{"formula": "Co3 Ni3 Pt2", "sg": "Pm", "xc": "revPBE", "remark": "doubtful: it includes the strain energy of another functional's geometry", "formation energy [eV per atom]": 0.04}
{"formula": "zinc-blende Sn0.5Ge0.5", "case": "+0.5% uniaxial strain along [111]", "xc": "PBE", "volume [Å³ per atom]": 30.1}
{"formula": "ordered W0.4Mo0.6", "sg": "C2/m", "case": "+2% uniaxial strain along [001]", "xc": "r²SCAN", "lattice constant a [Å]": 12.96, "lattice constant b [Å]": 4.441, "lattice constant c [Å]": 2.796, "density [g/cm³]": 13.67, "mean distance to the nearest neighbour [Å]": 2.728, "shortest distance from Mo to its first shell of neighbours [Å]": 2.726}
{"formula": "Al1 As1 Ga1 Sb1", "sg": "R3m", "xc": "HSE06@PBE", "theoretical smallest direct gap [eV]": 0.843}
{"formula": "O6 Sn3 Ti1", "sg": "P4/mmm", "case": "on the lattice of TiPb3O6", "xc": "RPBE", "remark": "doubtful", "electron effective mass [electron masses]": 0.80}
{"formula": "ordered Ta0.6Nb0.4C", "sg": "I4/mmm", "xc": "WC", "density of states within about 0.2 eV of the Fermi level [states/eV per atom]": 0.339}
{"formula": "PtSi", "sg": "P213", "xc": "PBEsol", "formation energy [eV per atom]": -0.54, "experimental value": "PtSi (Pnma): formation enthalpy -120 kJ/mol (298.15 K)"}
{"formula": "Ge3Si", "sg": "P-3m1", "case": "+1.6% uniaxial strain along [0001]", "xc": "r²SCAN", "energy relative to the unstrained cell [meV/atom]": 3.042, "uniaxial stress, positive in tension [GPa]": 2.767}